First-principles data

[r²SCAN] Ba2PbOsO6 [Fm-3m], pressure: 3 GPa: density of states within about 0.2 eV of the Fermi level = 0.524 states/eV per atom, spin polarisation near the Fermi level = 88.87 %, largest spin moment on one atom = 0.914 μB
[GGA-PBEsol] TiNiCuAl [P4mm], +2.4% biaxial strain in the (001) plane, other dimensions held: density of states within about 0.2 eV of the Fermi level = 0.848 states/eV per atom, mean Fermi velocity = 3.366 10⁵ m/s, spin polarisation near the Fermi level = 8.54 %, largest spin moment on one atom = 0.175 μB, energy relative to the unstrained cell = 13.48 meV/atom, mean in-plane stress, positive in tension = 6.689 GPa
[GGA-PBEsol] MoPAs [Cm], +2.4% uniaxial strain along [100], other dimensions held: density of states within about 0.2 eV of the Fermi level = 0.310 states/eV per atom, energy relative to the unstrained cell = 9.705 meV/atom, uniaxial stress, positive in tension = 8.136 GPa
[optB88-vdW] brucite-type H2CoO2, (0001) biaxial strain, ε∥ = +1.6%, ε⊥ = 0 (remark: doubtful: the average over energy may be far from the value at the Fermi level itself, and can even change the other way): density of states within about 0.2 eV of the Fermi level = 1.052 states/eV per atom
[GGA-PBE] PdAu7 [Cmmm], -1% uniaxial strain along [100]: density of states within about 0.2 eV of the Fermi level = 0.324 states/eV per atom
[GGA-PBE] bcc In: density of states within about 0.2 eV of the Fermi level = 0.484 states/eV per atom, mean Fermi velocity = 14.21 10⁵ m/s, elastic constant C11 = 33.53 GPa, elastic constant C12 = 34.18 GPa, elastic constant C44 = 9.44 GPa
[PBEsol+SOC] CuSbTe2 [R-3m]: density of states within about 0.2 eV of the Fermi level = 0.361 states/eV per atom, mean Fermi velocity = 8.278 10⁵ m/s
[GGA-PBEsol] Mo [Fm-3m]: density of states within about 0.2 eV of the Fermi level = 1.298 states/eV per atom, mean Fermi velocity = 5.376 10⁵ m/s
[GGA-PBEsol] B20 MnSi, (001) biaxial strain, ε∥ = -2.4%, ε⊥ = 0: density of states within about 0.2 eV of the Fermi level = 0.758 states/eV per atom, spin polarisation near the Fermi level = -19.61 %, largest spin moment on one atom = 0.802 μB, mean in-plane stress, positive in tension = -14.48 GPa [experimental value: unstrained MnSi (B20, P213): ordered moment 0.4 μB (for Mn, approximate, low-temperature helical phase)]
[GGA-PBE] ordered InP0.25As0.75 [Cmmm]: density of states within about 0.2 eV of the Fermi level = 0.571 states/eV per atom
[PBE+D3(BJ)] TiS2 [P-3m1], under uniaxial strain of +1.2% in the [1-100] direction: density of states within about 0.2 eV of the Fermi level = 0.170 states/eV per atom, mean Fermi velocity = 3.208 10⁵ m/s, energy relative to the unstrained cell = 1.083 meV/atom, uniaxial stress, positive in tension = 1.612 GPa
[r²SCAN] CoPd2NiGe4 [Pm], at 3 GPa: density of states within about 0.2 eV of the Fermi level = 0.280 states/eV per atom
[rev-vdW-DF2] ZnMnO2 [P4mm]: density of states within about 0.2 eV of the Fermi level = 0.252 states/eV per atom, mean Fermi velocity = 4.655 10⁵ m/s, spin polarisation near the Fermi level = 16.29 %, largest spin moment on one atom = 3.480 μB
[GGA-PBEsol] Al2PbSnO6 [P4/mmm] (remark: doubtful): density of states within about 0.2 eV of the Fermi level = 0.337 states/eV per atom
[RPBE+SOC] Sn [Fm-3m], -1.2% uniaxial strain along [111]: density of states within about 0.2 eV of the Fermi level = 0.524 states/eV per atom, mean Fermi velocity = 14.85 10⁵ m/s
[GGA-PBE] Cs2AuMnCl6 [P-3m1], pressure: 8 GPa: density of states within about 0.2 eV of the Fermi level = 0.315 states/eV per atom, spin polarisation near the Fermi level = 77.51 %, largest spin moment on one atom = 3.834 μB
[LDA (VWN)] ordered Zr0.5Ti0.5N [P-3m1], fixed ZrMoN2 cell: density of states within about 0.2 eV of the Fermi level = 0.545 states/eV per atom
[PBE+D3(BJ)] SnBiBr [P3m1] (remark: doubtful): density of states within about 0.2 eV of the Fermi level = 0.441 states/eV per atom
[TPSS] MoVS4 [P-6m2]: density of states within about 0.2 eV of the Fermi level = 0.237 states/eV per atom, spin polarisation near the Fermi level = -44.22 %, largest spin moment on one atom = 0.798 μB
[GGA-PBEsol] ZrTa2Si2Ge [Cmmm], at 15 GPa: density of states within about 0.2 eV of the Fermi level = 0.449 states/eV per atom
[GGA-PBE] HfMoCP [P3m1]: density of states within about 0.2 eV of the Fermi level = 0.436 states/eV per atom, mean Fermi velocity = 3.233 10⁵ m/s
[vdW-DF] TiCrCo2Sb2 [R3m], +1.5% uniaxial strain along [11-20]: density of states within about 0.2 eV of the Fermi level = 0.520 states/eV per atom, spin polarisation near the Fermi level = 99.72 %, largest spin moment on one atom = 2.474 μB
[GGA-PBE] TiNbRh4Al2 [Pmm2]: density of states within about 0.2 eV of the Fermi level = 0.715 states/eV per atom
[PBE+D3(BJ)] GaAlNAs [R3m]: density of states within about 0.2 eV of the Fermi level = 0.152 states/eV per atom, mean Fermi velocity = 4.806 10⁵ m/s
[r²SCAN] LaCrGe3 [P63/mmc], uniaxial strain ∥ [11-20]: +3%, transverse dimensions constant: density of states within about 0.2 eV of the Fermi level = 0.432 states/eV per atom, spin polarisation near the Fermi level = 41.20 %, largest spin moment on one atom = 2.445 μB [experimental value: unstrained LaCrGe3 (hexagonal BaNiO3-type, P63/mmc): ordered moment 1.22 μB (for Cr, neutron diffraction)]
[GGA-PBE] MgHfFe2Pt2 [Imm2], ε_biax = +1% in the (001) plane: density of states within about 0.2 eV of the Fermi level = 0.725 states/eV per atom, spin polarisation near the Fermi level = -29.96 %, largest spin moment on one atom = 2.453 μB, energy relative to the unstrained cell = 2.274 meV/atom, mean in-plane stress, positive in tension = 2.373 GPa
[GFN1-xTB (tight binding)] ordered NbMoSe2.5S0.5 [Pm], (001) biaxial strain, ε∥ = +2.4%, ε⊥ = 0: density of states within about 0.2 eV of the Fermi level = 0.525 states/eV per atom, energy relative to the unstrained cell = 9.544 meV/atom, mean in-plane stress, positive in tension = 2.993 GPa
[r²SCAN] TiTaGe2 [Pmm2]: density of states within about 0.2 eV of the Fermi level = 0.422 states/eV per atom, mean Fermi velocity = 6.443 10⁵ m/s
[GGA-PBE] ZnAl2 [I4/mmm], pressure: 4 GPa: density of states within about 0.2 eV of the Fermi level = 0.354 states/eV per atom, mean Fermi velocity = 13.02 10⁵ m/s
[r²SCAN] C15 ScAl2, under uniaxial strain of -0.75% in the [111] direction: density of states within about 0.2 eV of the Fermi level = 0.553 states/eV per atom
[LAK] rock-salt NbC [Fm-3m], at 4.5 GPa: density of states within about 0.2 eV of the Fermi level = 0.352 states/eV per atom, mean Fermi velocity = 8.495 10⁵ m/s, Drude plasma energy (mean over directions) = 7.699 eV, resistivity times mean free path, ρλ (mean over directions) = 7.162 10⁻¹⁶ Ω m²
[WC] LuNi5 [P6/mmm], ε_biax = +1.2% in the (11-20) plane: density of states within about 0.2 eV of the Fermi level = 1.007 states/eV per atom, spin polarisation near the Fermi level = -28.04 %, largest spin moment on one atom = 0.353 μB